crystal  symmetry  case  functional  volume per atom [A^3/atom]  lab value
Li3PSeS3  Cm, no. 8  -  DFT-PBE  21  -
cristobalite-type BAsO4  -  +3% biaxial strain in the (110) plane  DFT (LDA)  11  unstrained BAsO4 (I-4): volume 11.26 Å³/atom (diffraction)
omega-phase Nb  -  -  GFN1-xTB (tight binding)  20  Nb (Im-3m): volume 18.07 Å³/atom (diffraction)
Zn4ZrSb2As2  P4/mmm, no. 123  +3% biaxial strain in the (001) plane  DFT-PBEsol  23  -
MgZnSe2  Cm  -  PBE+D4  25  -
Cu7Al  R-3m  -0.8% biaxial strain in the (11-20) plane  PET-MAD-S 1.6 (machine-learned potential)  12  -
AsTe  Fm-3m, no. 225  -  PBE+D3  26  -
RbGd2Si4  Ima2  -  PBE+U  25  -
FeCo2Ni  P4/mmm, no. 123  +2% uniaxial strain along [100]  MEAM (force field)  11  -
HfTi3O8  P2  -  PET-OMAD-S+D3(BJ) (machine-learned potential)  10  -
MgSnN2  I-42d, no. 122  -  DFT-PBEsol  14  -
ordered Ga0.6Al0.4N  I-4m2, no. 119  +0.5% uniaxial strain along [001]  PET-MAD-S 1.6 (machine-learned potential)  11  -
SnSiCO6  P2, no. 3  -  SevenNet-0+D3(BJ) (machine-learned potential)  13  -
ScCu2GaO4  P-3m1  -  MACE-MPA-0+D3(BJ) (machine-learned potential)  12  -
LaTiSc2O6  I-42m, no. 121  -  DFT-PBE  12  -
HgSiNP  P3m1, no. 156  -1.5% uniaxial strain along [11-20]  PET-OMat-S (machine-learned potential)  18  -
InS  C2/m, no. 12  -  PET-MAD-S 1.6+D3(BJ) (machine-learned potential)  23  InS (Pnnm): volume 23.29 Å³/atom (diffraction)
MoReS2Se2  P-6m2, no. 187  at 6 GPa  PBE+D3(BJ)  17  -
ordered Ga0.5Al0.5As  P3m1, no. 156  -0.75% biaxial strain in the (0001) plane  DFT-PBEsol  23  -
SbGaAs2  Pm, no. 6  -  PET-OMAD-S (machine-learned potential)  27  -
NbMoS4  R3m, no. 160  -0.8% uniaxial strain along [1-100]  GFN1-xTB (tight binding)  17  -
Zr4NbN5  R-3m, no. 166  -  DFT-PBEsol  12  -
Al2Pd3  Fmmm, no. 69  -  DFT-r2SCAN  14  -
ordered Ge0.4Si0.6  R3m, no. 160  +1% biaxial strain in the (0001) plane  PET-OMat-S (machine-learned potential)  22  -
Cd4SeTe3  Pm  -  DFT-r2SCAN  34  -
LiAlNb2O6  Pmm2, no. 25  at 8 GPa  DFT-PBEsol  11  -
NbMoN2  P-6, no. 174  -0.5% uniaxial strain along [11-20]  DFT-PBEsol  11  -
ordered Pd2Si0.5Ge0.5  P-6m2, no. 187  -  DFT-PBEsol  14  -
θ-TaN  P-6m2, no. 187  -3% biaxial strain in the (0001) plane  DFT-PBE  10  unstrained TaN (P-6m2): volume 10.78 Å³/atom (diffraction)
Tb2Cr6Fe6Ni5  R-3m, no. 166  -  DFT-PBE  13  -
ordered In0.75Ga0.25P  R3m, no. 160  -  DFT-PBE  25  -
IrCo2Ga3  P4/mmm, no. 123  at 6 GPa  PET-OMat-S (machine-learned potential)  12  -